DFT results

## Cu1 O3 Ta1 in No. 63
PW91 results
remark: doubtful: it relaxed to a cell whose proportions differ from the given one's by over 8%
average volume per atom: 16 Å³ per atom

## SiSn in R3m
PBEsol results
average volume per atom: 27 Å³ per atom

## Mo1 S2 Se2 Ta1 in No. 156
LDA results
average volume per atom: 19 Å³ per atom

## Pt4 S3 Se5 in No. 156
r2SCAN+D3(BJ) results
average volume per atom: 20 Å³ per atom

## Ga1 In2 Se1 Te2 in No. 71, -1.5% [010] uniaxial strain
r2SCAN results
average volume per atom: 27 Å³ per atom

## lonsdaleite Si, +1% [1-100] uniaxial strain
SCC-DFTB (tight binding) results
average volume per atom: 20 Å³ per atom
observed: unstrained Si (Fd-3m): volume = 20.02 Å³/atom (298 K, diffraction)

## N1 W1 in No. 194, -4.5% biaxial strain parallel to (0001)
r2SCAN results
average volume per atom: 9 Å³ per atom
observed: unstrained N1 W1 (P-6m2): volume = 10.23 Å³/atom (diffraction)

## Pb1 Pd1 Ru1 Zn1 in No. 99, +1.6% biaxial strain parallel to (001)
PBE results
average volume per atom: 17 Å³ per atom

## Mo1 N6 W5 in No. 187
PBE results
average volume per atom: 10 Å³ per atom

## Cd1 Ge1 In2 O6 in No. 187, external pressure of 15 GPa
LAK results
average volume per atom: 12 Å³ per atom

## Br4 Cr4 O1 S3 in No. 25
LDA results
average volume per atom: 20 Å³ per atom

## Mg1 Ni1 O2 in No. 166
MACE-MPA-0 (machine-learned potential) results
average volume per atom: 10 Å³ per atom

## Ir1 Pd1 Si1 in No. 189
PET-OMat-S (machine-learned potential) results
average volume per atom: 14 Å³ per atom

## Cl4 Cu1 Ga1 in No. 65, external pressure of 2 GPa
rev-vdW-DF2 results
average volume per atom: 20 Å³ per atom
observed: Cl4 Cu1 Ga1 (P-42c) at ambient pressure: volume = 24.90 Å³/atom (288 K, diffraction)

## In1 Pb1 Te2 in No. 123
AM05 results
average volume per atom: 32 Å³ per atom

## tetragonal Ta5Si3
SevenNet-l3i5 (machine-learned potential) results
average volume per atom: 16 Å³ per atom
observed: volume = 15.76 Å³/atom (diffraction)